Computed values

formula  space group  case  theory  remark  result  lab value
rhombohedral CdBaC2O6  R-3m  cell parameters taken from BaMgC2O6  DFT-PBEsol  -  lowest optical-branch frequency at the BZ center (negative for an imaginary mode) -101.2 cm-1; ⟨ε_∞⟩ 3.245; n_∞ (orientational average) 1.801; optical anisotropy Δn (n_e − n_o) -0.239  -
cubic GaP  -  -  DFT (LDA)  without LO-TO splitting  ω_max(Γ) 368 cm-1  highest zone-centre phonon = 367 cm⁻¹ (zinc blende, Raman spectroscopy)
orthorhombic CrLaGe2  Cmcm  [100], [001] shear strain component = +3.38%  WC  -  near-Fermi-level density of states (DOS, window half-width ≈ 0.2 eV) 0.585 states/eV per atom; degree of spin polarisation around E_F -12.07 %; largest single-site spin moment (m_max) 3.283 μB  -
triclinic Sn3Ge3Si6N16  P1  biaxial ε_∥ = -0.75%, (010) plane  DFT (r2SCAN)  -  m_e* 0.35 mₑ  -
monoclinic Al6N3PAs2  Cm  -4.5% strain along [001], no Poisson relaxation  DFT-PBEsol  -  average nearest-neighbour interatomic distance 2.011 Å; shortest N–X distance (X in the first shell) 1.867 Å; longest N–neighbour distance in the first coordination sphere 2.013 Å  -
rhombohedral In2Fe3  R-3m  +1% biaxial strain in (0001), no Poisson relaxation  DFT-PBEsol  -  net magnetization 1.19 Bohr magnetons per atom  -
trigonal ZrSiC2  P3m1  biaxial ε_∥ = -1.6%, (0001) plane  HSE06@PBE  -  calculated electronic band gap 1.54 eV  -
MgGeNAs  P3m1  -  DFT (r2SCAN)  without LO-TO splitting  ω_max(Γ) 703 cm-1  -
triclinic AlScGa4In2Se12  P1  biaxial ε_∥ = +0.75%, (010) plane  DFT-PBEsol  -  a 7.845 Å; length of lattice vector b 8.387 Å; lattice constant c 8.555 Å; mass density 5.373 g/cm^3; average nearest-neighbour interatomic distance 2.503 Å; shortest Ga–X distance (X in the first shell) 2.429 Å  -
BeZnSeTe  P3m1  +1.5% biaxial strain in the (0001) plane  DFT-PBE  -  a 4.083 Å; lattice constant c 6.575 Å; mass density 4.916 g/cm^3; average nearest-neighbour interatomic distance 2.373 Å; shortest Be–X distance (X in the first shell) 2.245 Å; longest Be–neighbour distance in the first coordination sphere 2.495 Å  -
trigonal ordered Ga0.5Al0.5N  P3m1  -  HSE06+D3(BJ)  -  calculated electronic band gap 4.07 eV  -
tetragonal Y2InGaAs4  P4/mmm  -  DFT (r2SCAN)  -  near-Fermi-level density of states (DOS, window half-width ≈ 0.2 eV) 0.386 states/eV per atom  -
tetragonal RuO2  P42/mnm  -  DFT-PBE  -  cell volume per atom 10.6 Å3/atom  volume = 10.45 Å³/atom (diffraction)
ZrTaC  P3m1  -  SevenNet-l3i5 (machine-learned potential)  -  cell volume per atom 15.6 Å3/atom  -
NbW  Cmmm  -  DFT-PBEsol  -  cell volume per atom 16.5 Å3/atom  -
monoclinic AlInS3  Cm  -  PBE+D3(BJ)  -  m_e* 0.41 mₑ  -